zinc-blende GaN (F-43m) by PBE+D3 → volume per atom 11.7 A^3/atom [measured: GaN (P63mc): volume 11.52 Å³/atom (diffraction)]